DFT results

vanadium(IV) selenide [P-3m1, trigonal], under +1.5% of biaxial strain in the (0001) plane by HSE06 → maximum spin magnetic moment on a single atom 1.444 μB
La2FeAlO6 [R-3, rhombohedral], (11-20) face, 5.5 Å film by PBE (remark: not the ground state) → maximum spin magnetic moment on a single atom 3.523 μB
MnFeC2O6 [R-3, rhombohedral] by PBEsol+U (remark: not the ground state) → maximum spin magnetic moment on a single atom 4.653 μB
WN2 [Fd-3m], O substituting for N, 1 in 16 by HSE06 → maximum spin magnetic moment on a single atom 0.066 μB
CdNiCl4 [C2/m] by PBE+U → maximum spin magnetic moment on a single atom 1.705 μB
Fe2CoNi2 [I4mm, tetragonal], Al atom occupying a Fe lattice site (Al(Fe)) (next to 8 Fe and 4 Ni), 10% Al by PBEsol → maximum spin magnetic moment on a single atom 2.358 μB
nickelous oxide [R-3m, rhombohedral], Cr atom occupying a Ni lattice site (Cr(Ni)), 1 in 14 by mBJ → maximum spin magnetic moment on a single atom 3.190 μB
ordered ZnSe0.25S0.75 [P-43m, cubic], Ga atom occupying a Zn lattice site (Ga(Zn)), 1 in 16 by PBEsol → maximum spin magnetic moment on a single atom 0.232 μB
Mn2TiSnO6 [R3] by PBE → maximum spin magnetic moment on a single atom 4.050 μB
CdCl2-type nickelous chloride, 2D slab, 2 layers by LDA → maximum spin magnetic moment on a single atom 1.416 μB
WRe2S6, 2D slab by PBE → maximum spin magnetic moment on a single atom 0.468 μB
chromous bromide [C2/m, monoclinic] by PBEsol (remark: not the ground state) → maximum spin magnetic moment on a single atom 3.429 μB
VSnS4 [C2/m, monoclinic], 2D slab, 2 layers by r²SCAN+rVV10 → maximum spin magnetic moment on a single atom 1.191 μB
ScLaBiFeO6 [R3, rhombohedral] by HSE06 (remark: not the ground state) → maximum spin magnetic moment on a single atom 4.184 μB
Mn3O4 [I41/amd] by r2SCAN (remark: not the ground state) → maximum spin magnetic moment on a single atom 4.427 μB; vs measured: ordered moment 3.25 μB (hausmannite, for Mn, 4.7 K, octahedral B' site)
InTiAs2 [P3m1, trigonal], (11-20) face, 6.3 Å film by PBE → maximum spin magnetic moment on a single atom 0.408 μB
Ge3Si3N8 [R3], neutral Ge vacancy, 28-atom cell by PBEsol (remark: doubtful) → maximum spin magnetic moment on a single atom 0.269 μB
MgMnRh4O8 [F-43m, cubic] by PBE → maximum spin magnetic moment on a single atom 4.243 μB, excess enthalpy over a mechanical mixture of Fd-3m MgRh2O4 and Fd-3m MnRh2O4 -0.548 meV per atom
ZrVH4 [R-3m] by LDA (remark: doubtful) → maximum spin magnetic moment on a single atom 0.000 μB
nickel thiogallate [C2/m, monoclinic] by rev-vdW-DF2 → maximum spin magnetic moment on a single atom 1.090 μB
Sr2TiMnO6 [P4/mmm] by PBEsol (remark: not the ground state) → maximum spin magnetic moment on a single atom 2.492 μB
4H-stannic sulfide, As atom occupying a S lattice site (As(S)) (site 2 of 2), 1 in 16 by RPBE+D3 → maximum spin magnetic moment on a single atom 0.456 μB
ordered W0.5Mo0.5S1.25Se0.75 [P3m1, trigonal], neutral vacancy on the Mo sublattice (V(Mo)) (site 2 of 2), 36-atom cell by LDA → maximum spin magnetic moment on a single atom 0.021 μB
caesium nickel chloride [P63/mmc, hexagonal] by AM05 → maximum spin magnetic moment on a single atom 1.408 μB; vs measured: ordered moment 1 μB (hexagonal, for Ni, 1.6 K)
FeCoP2S6 [C2, monoclinic], 2D slab, 2 layers by rev-vdW-DF2 → maximum spin magnetic moment on a single atom 3.044 μB
spinel cobalt(II) chromite [Fd-3m, cubic] by PBEsol (remark: doubtful: the moment doesn't fit the electron count, so bands are partly filled on this k-mesh) → maximum spin magnetic moment on a single atom 2.851 μB
BaCuCoAs2 [I-4m2, tetragonal], (100) face, 4.1 Å film by PBE (remark: doubtful) → maximum spin magnetic moment on a single atom 0.139 μB
MnSbSe2I [C2/m, monoclinic] by r2SCAN → maximum spin magnetic moment on a single atom 4.450 μB
LiCoF4 [P21/c, monoclinic] by WC (remark: not the ground state) → maximum spin magnetic moment on a single atom 3.077 μB; vs measured: ordered moment 3.62 μB (for Co, at 2 K, by neutron diffraction, on a powder)
WV3O8 [Pmm2, orthorhombic] by HSEsol → maximum spin magnetic moment on a single atom 1.626 μB
tolbachite (copper dichloride) [C2/m, monoclinic] by r²SCAN+D3(BJ) → maximum spin magnetic moment on a single atom 0.577 μB; vs measured: ordered moment 0.5 μB (monoclinic layered, for Cu, 2 K, neutron powder diffraction)
manganese thiophosphate [C2/m, monoclinic], 2D slab, 1 layer by optB88-vdW (remark: not the ground state) → maximum spin magnetic moment on a single atom 4.471 μB